r²SCAN predicts that Mg5Co9Sb7 (P-6) (remark: doubtful: it includes the strain energy of another functional's geometry) has a formation energy from the elements of 0.0 eV per atom.

mBJ predicts that Sc<sub>4</sub>InN<sub>5</sub> (C2/m, monoclinic) (uniaxially strained by +1.6% along [001]) has a calculated minimum direct energy gap of 2.105 eV.

PBE0@PBE gives Li<sub>2</sub>HCl (R-3m, rhombohedral) (uniaxially strained by +2% along [1-100]) a calculated band gap of 5.6 eV.

PET-OMat-S+D3(BJ) (machine-learned potential) gives α-GaPO<sub>4</sub> (P3<sub>1</sub>21, trigonal) (+1.2% biaxial strain parallel to (0001)) a cell volume per atom of 13 Å³/atom. In the lab, unstrained GaPO4 (P3121) shows a volume of 12.60 Å³/atom (173 K, diffraction).

EAM (force field) gives Fe<sub>7</sub>Pt (Im-3m, cubic) a cell volume per atom of 12 Å³/atom.

LDA gives LaPrCl<sub>6</sub> (P-6, hexagonal) (+2.4% biaxial strain parallel to (0001)) a net magnetic moment μ of 0.2 μB per atom.

SevenNet-0 (machine-learned potential) gives ZrTiSiGe (Pm, monoclinic) a cell volume per atom of 17 Å³/atom.

PBE gives Ba<sub>2</sub>ZrTiO<sub>6</sub> (P4mm, tetragonal) a static relative permittivity of 71.